First-principles data

YbPdAu4 [F-43m] by DFT-r2SCAN → ρ 15.43 g/cm³, mean nearest-neighbour distance 2.880 Å, a-axis length 7.717 Å, ⟨dNN⟩ (Au site, 6-fold coordination) 2.728 Å
ordered ZnS0.25Te0.75 [P3m1] by HLE17 → theoretical direct gap Eg,dir 1.305 eV
Pd2B [Pnnm] by DFT-r2SCAN → volume per atom 12.7 Å^3/atom; vs lab value: volume 12.47 Å³/atom (diffraction)
ordered In0.25Al0.25Ga0.5Sb0.75As0.25 [Pm] by DFT-PBEsol → lowest zone-center optical phonon frequency (negative if imaginary) 28.15 1/cm
rock-salt ScS [Fm-3m] by SOGGA → theoretical E_gap 0.00 eV; vs lab value: band gap 0 eV (a metal, no gap)
PdPt [C2/m] by PET-MAD-S 1.6 (machine-learned potential) (remark: without LO-TO splitting) → top zone-centre optical mode 206 1/cm
Ba4Zn2Bi3P [Cm] by EV93 → me* 0.80 m_e
Cd4SbAsI2 [I-4] by DFT-HSE06 (remark: without LO-TO splitting) → top zone-centre optical mode 232 1/cm